Simulation summary

Crystal	Space group	Case	Theory	Average volume per atom [Å³/atom]	lab value
InGaAl2P4	R3m	(0001) plane strained biaxially by -2%	PBE	21.5	-
W2CGe	R-3m	-	PBEsol	13.3	-
PbSi3C2Ge2	P3m1	-	PBE	16.6	-
Al2In2BiAs2Sb	Pmm2	-1% uniaxial strain parallel to [010]	PET-OMat-S (machine-learned potential)	30.3	-
In2TlGaTe4	I222	(100) plane strained biaxially by -2.4%	PBEsol	28.8	-
GaAlAs2	P3m1	-	PBE	23.6	-
YAlN2	P3m1	-	PBE	14.4	-
Sr2ZrNbO6	P4/mmm	-	r2SCAN	13.7	-
HfZr3O8	I-42m	+0.5% uniaxial strain parallel to [001]	SevenNet-0+D3(BJ) (machine-learned potential)	11.4	-
NiTi2	Fm-3m	-	PBE	16.6	NiTi2 (Fd-3m): volume = 15.11 Å³/atom (diffraction)
ZrTa3Nb4N8	P3m1	at 9 gigapascals	r2SCAN	10.5	-
spinel cobalt orthosilicate	-	-	SevenNet-l3i5 (machine-learned potential)	9.9	Co2SiO4 (Pnma): volume = 10.51 Å³/atom (2 K, diffraction)
ZrGe2N4	R3m	+3% uniaxial strain parallel to [0001]	PBEsol	11.5	-
CuIn	Pm-3m	-	PBE	17.9	-
CdI2-type magnesium iodide	-	(0001) plane strained biaxially by -2%	CHGNet 0.3.0+D3(BJ) (machine-learned potential)	32.6	unstrained MgI2 (P-3m1): volume = 34.18 Å³/atom (150 K, diffraction)
NiNb2S5	Cmcm	-1.5% biaxial strain in the (010) plane	PBE+D3(BJ)	18.3	-
Lu2Fe2O5	Pbam	-	PBE+U	11.8	-
In2GaAs2Sb	P3m1	-	LDA	28.1	-
Li8WO6	R-3	-	LDA	8.2	-
Cu2InAlO4	P-6m2	at 6 GPa	PBEsol	11.3	-
CdHgSe2	Pmn2_1	-	PBE	30.2	-
Zn3S2Se	P3m1	+1.2% biaxial strain in the (11-20) plane	PBE	21.6	-
W3Mo5N8	Cm	+1.5% uniaxial strain parallel to [001]	PET-OMat-S (machine-learned potential)	10.2	-
B3Ta3N8	P-6	-	PET-OMAD-S (machine-learned potential)	11.0	-
TlLuS2	R-3m	-	PBE	25.5	-
ScNbS4	I-4m2	at 3 gigapascals	PBEsol	19.9	-
kesterite-type CZTSe	-	(001) plane strained biaxially by -1.2%	PET-MAD-S 1.6 (machine-learned potential)	23.0	unstrained Cu2ZnSnSe4 (I-42m): volume = 22.93 Å³/atom (diffraction)
MgZnSi2As4	I-4	-1.2% uniaxial strain along [110]	MACE-MPA-0 (machine-learned potential)	23.1	-
Al3GaAs4	P-43m	-	PET-OMAD-S (machine-learned potential)	22.9	-
zirconium disulfide	P-3m1	-	vdW-DF2	25.0	-
Hf3Zr2CN4	R3m	(10-10) plane strained biaxially by +2%	MACE-MPA-0 (machine-learned potential)	12.3	-
SiZrCN	P4/mmm	-	PBE	11.2	-